Within PBEsol, Li2Cu2NCl [Immm] (+1.5% biaxial strain in the (010) plane) is found to have a volume of 16 Å³ per atom.
Within r2SCAN, SC16 aluminum arsenide is found to have a volume of 21 Å³ per atom. In experiments on AlAs (F-43m), the volume is 22.67 Å³/atom (diffraction).
Within rev-vdW-DF2, orthorhombic GeS [Pnma] (+1% biaxial strain in the (100) plane) is found to have a volume of 21 Å³ per atom. In the lab, unstrained GeS (Pnma) shows a volume of 20.48 Å³/atom (diffraction).
Ga$_3$P$_2$As [P3m1, #156] was studied in LDA, where its volume equals 20 Å³ per atom.